| Compound | Space group | System | Functional | Result | expt. |
|---|---|---|---|---|---|
| TiCo | No. 221 | at the lattice parameters of TiOs | PET-OMat-S (machine-learned potential) | vL (polycrystal) 5.779 km s⁻¹; vt (polycrystal) 3.076 km s⁻¹; Debye temperature ΘD from the average sound velocity 416.4 K | unstrained TiCo (Pm-3m): Debye temperature = 400 K (from elastic constants, quoted from Siethoff) |
| TaWMo3N5 | No. 156 | - | DFT-LDA | density of states within about 0.2 eV of the Fermi energy 0.425 states/eV per atom | - |
| Zr2TiPdSi4 | No. 6 | - | DFT (PBE) | lattice parameter along the a axis 5.078 Å; lattice constant b 3.726 Å; unit-cell parameter c 7.077 Å; mass density 5.568 g/cm³; average nearest-neighbour interatomic distance 2.525 Å; ∠(a, c) of the conventional cell 90.07 ° | - |
| Zn7S4Se3 | No. 160 | under biaxial strain of -0.8% in the (0001) plane | MACE-MPA-0 (machine-learned potential) | V/N 21.4 Å³/atom | - |
| NbMoSSe3 | No. 156 | [1-100] axis strained uniaxially by +1% | PBE+D3(BJ) | density of states within about 0.2 eV of the Fermi energy 0.463 states/eV per atom; E(ε) − E(0) 0.835 meV per atom; longitudinal stress in uniaxial tension (+) or compression (−) 1.523 GPa | - |
| Cu3S2 | P4mm | - | DFT (PBEsol) | ΔHf -0.15 eV/atom | - |
| Pb2ZrTiO6 | No. 160 | - | AM05 | V/N 13.4 Å³/atom | - |
| GeSi3O8 | No. 149 | - | DFT (PBEsol) | V/N 16.3 Å³/atom | - |
| MgO | No. 129 | - | r2SCAN+rVV10 | V/N 15.5 Å³/atom | MgO (Fm-3m): volume = 9.35 Å³/atom (300 K, diffraction) |
| Mg2TiGeO6 | No. 146 | under biaxial strain of -0.8% in the (10-10) plane | PBE+U | conduction-band effective mass 1.39 m_e | - |
| Sn3WO8 | P2 | - | r2SCAN+rVV10 | theoretical band gap 0.74 eV | - |
| Ge3Si | No. 187 | [0001] axis strained uniaxially by -1.5% | DFT (PBEsol) | lowest optical phonon frequency at Γ (imaginary shown as negative) 47.99 cm⁻¹ | - |
| NbW3CN3 | No. 8 | +3% (001) biaxial strain, out-of-plane dimension fixed | DFT (PBE) | average nearest-neighbour interatomic distance 2.232 Å; shortest Nb nearest-neighbour distance 2.254 Å; first-shell Nb bond distance (max.) 2.279 Å | - |
| HfTi3Si4 | No. 6 | - | PW91 | V/N 15.6 Å³/atom | - |
| MgLaLuO4 | I4mm | at 1.5 GPa | DFT (PBEsol) | conduction-band effective mass 0.53 m_e | - |
| SiGe | No. 44 | - | DFT (PBE) | lowest optical phonon frequency at Γ (imaginary shown as negative) 98.96 cm⁻¹ | - |